First-principles data

Y₄LaN₅ (space group R-3m, No. 166), (11-20) surface, slab thickness = 7.0 Å | r2SCAN+rVV10 | IP 2.84 eV
WHfN₂ (space group P-6m2, No. 187), (11-20) surface, slab thickness = 5.9 Å | PET-OMat-S (machine-learned potential) | γ_surf 1.94 J/m^2
NiPtGe (space group I-4m2, No. 119), (1 0 0) surface, slab thickness = 3.9 Å | GGA-PBE | workfunction 4.93 eV
ordered NaIn₀.₅Ga₁.₅O₃, atomically thin sheet | HSEsol (remark: doubtful) | IP 4.84 eV
ordered Hf₀.₅Ti₀.₅Si (space group P2₁/m, No. 11), Mn_{Hf}, substitution level 1/8 | GGA-PBE | unit-cell parameter a 5.117 angstrom | b-axis lattice constant 3.702 angstrom | lattice constant c 6.719 angstrom | average distance from the impurity site to the 7 nearest atoms 2.632 angstrom | volume change per atom -1.324 %
Ni₃PdSi₄ (space group P2₁/m, No. 11), (0 1 0) surface, slab thickness = 8.5 Å | GGA-PBE | ⟨dNN⟩ 2.276 angstrom | film thickness t from the outermost nuclear positions 6.835 angstrom | shortest interatomic distance d_min 2.210 angstrom
ordered Hg₀.₅Cd₀.₅Te (space group I-42d, No. 122) | MACE-MPA-0 (machine-learned potential) | C44 19.27 GPa | VRH Poisson's ratio 0.333 | longitudinal sound velocity vl (polycrystalline) 2.865 km/s | polycrystalline transverse sound velocity 1.433 km/s | ΘD (elastic) 143.8 K
ordered Sn₀.₅Ge₀.₅S₀.₅Te₀.₅ (space group R3m, No. 160) | r2SCAN meta-GGA | unit-cell parameter a 4.131 angstrom | lattice constant c 21.85 angstrom
Cr₄MgCoO₈ (space group F-43m, No. 216), N_{O} (next to 1 Co and 3 Cr), doped with 6.25% nitrogen | MS2 (remark: not the ground state) | calculated largest gap near EF 0.639 eV | calculated gap between the highest occupied and lowest unoccupied levels 0.429 eV
Cs2O6BrCl (space group Cm), (010) surface, 9.6 Å film | HSE06@PBE | IP 7.54 eV
Zr₂HfN₃ (space group P-3m1, No. 164) | GGA-PBE | average DOS within approximately ±0.4 eV of the Fermi level 0.305 states/eV per atom
layered MoLiO₂ (space group R-3m, No. 166), (11-20) surface, slab thickness = 8.3 Å | revPBE | workfunction 3.14 eV
TiNbRu4Al2 (space group R-3m), Sn substituting for Al, 1 in 8 | MACE-MPA-0 (machine-learned potential) | substitutional energy 0.93 eV
SnZrHf₂O₈ (space group P1, No. 1) | GGA-PBE (remark: doubtful: the cell and its end members may not have kept one structure) | mixing energy relative to HfZrO₄ and HfSnO₄ in the P21 structure 17.36 meV atom⁻¹
Ca₂PbO₄ (calcium orthoplumbate) (space group Pbam, No. 55), V_{Ca}[0], supercell size: 28 atoms | SCAN | total magnetization of the cell 2 μ_B | maximum atom-resolved spin moment 0.590 μ_B
Nb₃HfS₈ (space group P-3m1, No. 164), atomically thin sheet, thickness of 2 layers | GGA-PBE | workfunction 5.40 eV
Ta₂TiN₃ (space group I4/mmm, No. 139) | GGA-PBEsol | unit-cell parameter a 3.064 angstrom | lattice constant c 12.97 angstrom
ZnO (zinc(II) oxide) | PBE0@PBE | calculated Eg^dir 3.185 eV [lab value: band gap 3.4 eV]
ordered Ge₁.₅Si₁.₅N₄ (space group Cc, No. 9), Sb_{Ge} (site 1 of 3), substitution level 1/6 | GGA-PBEsol | total magnetization of the cell 0.944 μ_B | maximum atom-resolved spin moment 0.181 μ_B
WZrN₂ (space group P-6m2, No. 187), (11-20) surface, slab thickness = 3.6 Å | BLYP | average DOS within approximately ±0.2 eV of the Fermi level 0.519 states/eV per atom
L10 FeNi, Oᵢ[0], supercell size: 32 atoms | r2SCAN meta-GGA (remark: doubtful) | total magnetization of the cell 55.91 μ_B
InSc₃Bi₂Sb₂Te₁₂, atomically thin sheet | GGA-PBE | ΔEf -0.56 eV atom⁻¹
ordered Si₁.₅Ge₀.₅C (space group I-4m2, No. 119), (1 0 0) surface, slab thickness = 9.8 Å | GGA-PBE | workfunction 4.48 eV
low quartz (silicon dioxide) | BKS (force field) | volume per atom 12.7 A^3/atom [lab value: volume 12.57 Å³/atom (diffraction)]
Al₂ScLaO₆ (space group Imm2, No. 44), (1 0 0) surface, slab thickness = 5.3 Å | GGA-PBEsol (remark: doubtful: the cells may differ in a second way, such as a distortion that only some of them made, so their differences needn't come from the stated change) | IP 5.01 eV
B6As (space group R-3m) | HSE06 hybrid DFT | calculated Eg^dir 3.608 eV [lab value: B6As (R-3m): smallest direct gap 3.46 eV (film, room-temperature spectroscopic ellipsometry)]
Ag (elemental silver), (1 1 0) surface, slab thickness = 10.0 Å | DFT-LDA (remark: doubtful: it includes the strain energy of another functional's geometry) | γ_surf 1.37 J/m^2 [lab value: Ag (Fm-3m): mean surface energy 1.14 J/m² (crystal-vapor)]
ordered PbSe₀.₅Te₀.₅ (space group R-3m, No. 166), (11-20) surface, slab thickness = 4.5 Å | RPBE | calculated Eg^dir 1.487 eV [lab value: bulk PbSe0.5Te0.5 (alloy, Fm-3m): band gap 0.3 eV (300 K, optical gap)]
Bi₂ZnSe₄ (space group R-3m, No. 166), atomically thin sheet, thickness of 2 layers | PBE+D3(BJ) | cleaving energy 0.41 J/m^2
Ga₂BSbAs₂ (space group P3m1, No. 156) | PET-OMAD-S+D3(BJ) (machine-learned potential) | volume per atom 20.4 A^3/atom
vacancy-ordered double perovskite Cs2SnCl6 (space group Fm-3m) | rSCAN | ΔEf -1.77 eV atom⁻¹
ordered Mg₀.₂₅Cd₀.₂₅Zn₀.₅O (space group Amm2, No. 38), Ag_{Cd}, doped with 25% silver | vdW-DF2 | total magnetization of the cell 1 μ_B | maximum atom-resolved spin moment 0.302 μ_B